{"formula": "trigonal Ga2CS", "sg": "#156", "case": "+2% biaxial strain parallel to (0001)", "xc": "DFT (LDA)", "calculated Eg (direct) [eV]": 1.183}
{"formula": "V3Al2N", "sg": "P4132", "case": "on the lattice of V3Ga2N", "xc": "DFT-PBEsol", "density of states within about 0.4 eV of the Fermi energy [states/eV per atom]": 0.586}
{"formula": "orthorhombic ordered GeS0.5Se0.5", "sg": "#31", "xc": "rVV10", "mh* (harmonic average over directions) [mₑ]": 0.372, "G_VRH [GPa]": 16.49, "Young's modulus E in the Hill approximation [GPa]": 41.52, "VRH Poisson's ratio": 0.259}
{"formula": "Mg2TiSiO6", "sg": "R3", "xc": "DFT (r2SCAN)", "remark": "doubtful: it includes the strain energy of another functional's geometry", "formation energy [eV/atom]": -3.11}
{"formula": "cubic gold", "sg": "#229", "xc": "PBE+D3", "mean atomic volume [Å³ per atom]": 17.4, "experiment": "Au (Fm-3m): volume = 16.88 Å³/atom (293 K, diffraction)"}
{"formula": "hexagonal VMnN2Br2", "sg": "#187", "case": "+1.5% biaxial strain parallel to (0001)", "xc": "rev-vdW-DF2", "calculated band gap [eV]": 0.00}
{"formula": "SnZn3O4", "sg": "P4/mmm", "xc": "DFT-PBEsol", "density of states within about 0.2 eV of the Fermi energy [states/eV per atom]": 0.099}
{"formula": "CsFeBr4", "sg": "P4/mmm", "xc": "DFT-PBEsol", "total magnetic moment per atom [μ_B/atom]": 0.00}
{"formula": "orthorhombic CoMnSc", "sg": "#38", "case": "-1% biaxial strain parallel to (100)", "xc": "r2SCAN+rVV10", "total magnetic moment per atom [μ_B/atom]": 0.99}
{"formula": "monoclinic AlIn3Sc2N6", "sg": "#6", "xc": "hybrid DFT (HSE06)", "calculated Eg (direct) [eV]": 2.908}
{"formula": "rhombohedral Pt2LiS3", "sg": "#166", "xc": "PET-OMAD-S (machine-learned potential)", "bulk modulus B0 [GPa]": 43}
{"formula": "rhombohedral AlFeBi2O6", "sg": "#146", "case": "-2% biaxial strain parallel to (0001)", "xc": "DFT-PBEsol", "remark": "not the ground state", "lattice constant a [Å]": 5.378, "c [Å]": 13.79, "ρ [g/cc]": 8.607, "average nearest-neighbor distance [Å]": 1.989, "minimum distance from Bi to its nearest neighbors [Å]": 2.302, "maximum first-shell bond length around bismuth [Å]": 2.425}
{"formula": "CdIn", "sg": "P-6m2", "xc": "PBEsol+D3", "calculated band gap [eV]": 0.00}
{"formula": "rhombohedral Zn2AsBr", "sg": "#160", "case": "+0.75% shear, axes [0001] and [1-100]", "xc": "PET-OMat-S (machine-learned potential)", "remark": "doubtful: it relaxed to a cell whose proportions differ from the given one's by over 8%", "lowest ω_opt(Γ) (< 0 if imaginary) [1/cm]": 38.13}
{"formula": "WSe2", "case": "sheet, on the lattice of PtSe2", "xc": "DFT-PBEsol", "remark": "doubtful", "density of states within about 0.2 eV of the Fermi energy [states/eV per atom]": 0.433}
{"formula": "tetragonal Al5Ni3", "sg": "#123", "case": "+2% biaxial strain parallel to (001)", "xc": "DFT-PBEsol", "energy relative to the unstrained structure [meV/atom]": 2.981, "average in-plane stress (tensile positive) [GPa]": 1.365}